{"formula": "rock-salt GeS", "sg": "Fm-3m", "case": "at 2 GPa", "xc": "r2SCAN", "average volume per atom [Å^3/atom]": 19.1, "lab value": "GeS (Pnma) at ambient pressure: volume 20.48 Å³/atom (diffraction)"}
{"formula": "O3 Sc1 Y1", "sg": "R-3c, rhombohedral", "xc": "MACE-MPA-0 (machine-learned potential)", "average volume per atom [Å^3/atom]": 14.6}